According to r2SCAN+rVV10, Sr2BaTe3 (space group P-3m1, no. 164) has a phonon cut-off frequency ν_max of 160 cm⁻¹, a highest Γ-point LO phonon wavenumber of 160 cm⁻¹, an average phonon frequency of 92 cm⁻¹, a Debye temperature from the mean phonon frequency of 177 K, a largest frequency gap in the phonon band structure of 0 cm⁻¹ and a phonon zero-point energy EZP of 17.2 meV per atom.
At the r2SCAN level, Ca2V2O9 (space group C2/c, no. 15) shows a phonon cut-off frequency ν_max of 1603 cm⁻¹, an average phonon frequency of 378 cm⁻¹, a Debye temperature from the mean phonon frequency of 726 K, a largest frequency gap in the phonon band structure of 626 cm⁻¹, a phonon zero-point energy EZP of 70.4 meV per atom and a specific heat at constant volume at 298 K of 0.749 J g⁻¹ K⁻¹.
At the r2SCAN+U+rVV10 level, WCl3 (space group P1) shows a phonon cut-off frequency ν_max of 362 cm⁻¹, an average phonon frequency of 197 cm⁻¹, a Debye temperature from the mean phonon frequency of 378 K, a largest frequency gap in the phonon band structure of 72 cm⁻¹, a phonon zero-point energy EZP of 36.6 meV per atom and a specific heat at constant volume at 298 K of 0.314 J g⁻¹ K⁻¹.
At the r2SCAN+rVV10 level, Ba2SeS (space group R-3m, no. 166) shows a phonon cut-off frequency ν_max of 238 cm⁻¹, a highest Γ-point LO phonon wavenumber of 238 cm⁻¹, an average phonon frequency of 115 cm⁻¹, a Debye temperature from the mean phonon frequency of 221 K, a largest frequency gap in the phonon band structure of 0 cm⁻¹ and a phonon zero-point energy EZP of 21.4 meV per atom.
According to r2SCAN+rVV10, Ca3SrSe4 (space group P4/mmm, no. 123) has a phonon cut-off frequency ν_max of 264 cm⁻¹, a highest Γ-point LO phonon wavenumber of 264 cm⁻¹, an average phonon frequency of 144 cm⁻¹, a Debye temperature from the mean phonon frequency of 276 K, a largest frequency gap in the phonon band structure of 0 cm⁻¹ and a phonon zero-point energy EZP of 26.8 meV per atom.
At the r2SCAN level, HfNi2Sb (space group P6_3/mmc, no. 194) shows a phonon cut-off frequency ν_max of 245 cm⁻¹, an average phonon frequency of 149 cm⁻¹, a Debye temperature from the mean phonon frequency of 286 K, a largest frequency gap in the phonon band structure of 12 cm⁻¹, a phonon zero-point energy EZP of 27.7 meV per atom and a specific heat at constant volume at 298 K of 0.228 J g⁻¹ K⁻¹.
At the r2SCAN level, AlAg6F12 (space group R-3, no. 148) (remark: may be too low, without LO-TO splitting) shows a phonon cut-off frequency ν_max of 571 cm⁻¹.
At the r2SCAN level, CaCuSeF (space group P4/nmm) shows a phonon cut-off frequency ν_max of 431 cm⁻¹, a highest Γ-point LO phonon wavenumber of 431 cm⁻¹, an average phonon frequency of 174 cm⁻¹, a Debye temperature from the mean phonon frequency of 334 K, a largest frequency gap in the phonon band structure of 0 cm⁻¹ and a phonon zero-point energy EZP of 32.4 meV per atom.
According to r2SCAN+rVV10, C8H10BrNO (space group P-1, no. 2) has a phonon cut-off frequency ν_max of 3258 cm⁻¹, a highest Γ-point LO phonon wavenumber of 3258 cm⁻¹, an average phonon frequency of 1180 cm⁻¹, a Debye temperature from the mean phonon frequency of 2263 K, a largest frequency gap in the phonon band structure of 1202 cm⁻¹ and a phonon zero-point energy EZP of 219.4 meV per atom.
At the r2SCAN level, RuRhBaO6 (space group P312, no. 149) (remark: may be too low, without LO-TO splitting) shows a phonon cut-off frequency ν_max of 657 cm⁻¹.
At the r2SCAN+rVV10 level, As8Te9 (space group R-3m) (remark: may be too low, without LO-TO splitting) shows a phonon cut-off frequency ν_max of 226 cm⁻¹.
According to r2SCAN, lithium gallium diselenide (space group Pna2_1, no. 33) has a phonon cut-off frequency ν_max of 368 cm⁻¹, a highest Γ-point LO phonon wavenumber of 368 cm⁻¹, an average phonon frequency of 195 cm⁻¹, a Debye temperature from the mean phonon frequency of 375 K, a largest frequency gap in the phonon band structure of 47 cm⁻¹ and a phonon zero-point energy EZP of 36.3 meV per atom.
According to r2SCAN+U, Fe4CaBaO8 (space group P-31m, no. 162) has a phonon cut-off frequency ν_max of 833 cm⁻¹, a highest Γ-point LO phonon wavenumber of 824 cm⁻¹, an average phonon frequency of 333 cm⁻¹, a Debye temperature from the mean phonon frequency of 639 K, a largest frequency gap in the phonon band structure of 129 cm⁻¹ and a phonon zero-point energy EZP of 62.0 meV per atom.
According to r2SCAN, Ga4V2Hf (space group I4/mmm, no. 139) has a phonon cut-off frequency ν_max of 314 cm⁻¹, an average phonon frequency of 185 cm⁻¹, a Debye temperature from the mean phonon frequency of 355 K, a largest frequency gap in the phonon band structure of 0 cm⁻¹, a phonon zero-point energy EZP of 34.4 meV per atom and a specific heat at constant volume at 298 K of 0.290 J g⁻¹ K⁻¹. Experimentally, it has a Debye temperature of 419 K (calorimetric, low-temperature heat capacity).
At the r2SCAN level, MoNa3O3F3 (space group R3, no. 146) shows a phonon cut-off frequency ν_max of 937 cm⁻¹, a highest Γ-point LO phonon wavenumber of 937 cm⁻¹, an average phonon frequency of 308 cm⁻¹, a Debye temperature from the mean phonon frequency of 590 K, a largest frequency gap in the phonon band structure of 315 cm⁻¹ and a phonon zero-point energy EZP of 57.2 meV per atom.
According to r2SCAN, Ti3ZrN4 (space group Cmmm, no. 65) has a phonon cut-off frequency ν_max of 618 cm⁻¹, an average phonon frequency of 369 cm⁻¹, a Debye temperature from the mean phonon frequency of 708 K, a largest frequency gap in the phonon band structure of 135 cm⁻¹, a phonon zero-point energy EZP of 68.7 meV per atom and a specific heat at constant volume at 298 K of 0.520 J g⁻¹ K⁻¹.